TlLaI in #164
functional: r2SCAN+D3(BJ)
formation energy: -1.25 eV per atom

ordered In$_{0.5}$Ga$_{0.5}$As in #26
functional: HSE
formation energy: -0.39 eV per atom

IrFeRuSi in #216
functional: HSE
remark: doubtful: it includes the strain energy of another functional's geometry
formation energy: -0.66 eV per atom

ZnCu$_{2}$SiS$_{3}$Te in #9
functional: GGA-PBEsol
formation energy: -0.42 eV per atom

Al$_{2}$Ga$_{8}$RhIr in #97
functional: SCAN
remark: doubtful: it includes the strain energy of another functional's geometry
formation energy: -0.40 eV per atom

ReMoS$_{3}$Se in #8
functional: rVV10
formation energy: -0.58 eV per atom

Cu$_{4}$Pt$_{3}$ in #12
functional: SCAN+rVV10
remark: doubtful: it includes the strain energy of another functional's geometry
formation energy: -0.15 eV per atom

Sc6InGaAl4N12 in Cm
functional: GGA-PBEsol
remark: doubtful: it relaxed to a cell whose proportions differ from the given one's by over 8%
formation energy: -1.38 eV per atom

beta-Ta$_{2}$N
functional: mBEEF
remark: doubtful: it includes the strain energy of another functional's geometry
formation energy: -0.88 eV per atom
measured: formation enthalpy -270.7 kJ/mol (298.15 K, combustion bomb calorimetry)

ZrCu$_{2}$TeS$_{2}$ in #12
functional: r²SCAN
formation energy: -0.87 eV per atom

Sc6SiTe5 in C2/m
functional: SevenNet-0 (machine-learned potential)
formation energy: -1.19 eV per atom

GaIr$_{2}$LaGe in #129
functional: GGA-PBEsol
formation energy: -0.78 eV per atom

Cd4SiGe3P4As4 in P1
functional: vdW-DF3-opt2
remark: doubtful: it includes the strain energy of another functional's geometry
formation energy: -0.09 eV per atom

Hf$_{4}$SiC$_{2}$ in #63
functional: HSE
formation energy: -0.90 eV per atom

Al$_{2}$Rh$_{3}$Fe in #123
functional: r²SCAN
formation energy: -0.86 eV per atom

Cu4Ge2S2TeSe3 in P1
functional: GGA-PBEsol
formation energy: -0.23 eV per atom

Fr6Rb2Cu5Ag3 in Fmmm
functional: HSE
formation energy: 0.35 eV per atom

Ni$_{2}$TiTaSr$_{2}$As$_{4}$ in #21
functional: LDA
remark: doubtful: it includes the strain energy of another functional's geometry
formation energy: -0.77 eV per atom

ZrAgAl in P-62m
functional: optPBE-vdW
remark: doubtful: it includes the strain energy of another functional's geometry
formation energy: -0.23 eV per atom

Nb$_{2}$FeS$_{6}$ in #12
functional: r2SCAN+rVV10
formation energy: -1.01 eV per atom

FeCaBa$_{2}$O$_{6}$ in #225
functional: r²SCAN
remark: doubtful: it includes the strain energy of another functional's geometry
formation energy: -2.40 eV per atom

keithconnite (Pd$_{20}$Te$_{7}$)
functional: PET-MAD-S 1.6 (machine-learned potential)
formation energy: -0.28 eV per atom

Sn3Ge2 in Cm
functional: WC
remark: doubtful: it includes the strain energy of another functional's geometry
formation energy: 0.07 eV per atom

Co$_{3}$Fe$_{5}$V$_{8}$Ta$_{8}$ in #89
functional: HSE
formation energy: 0.31 eV per atom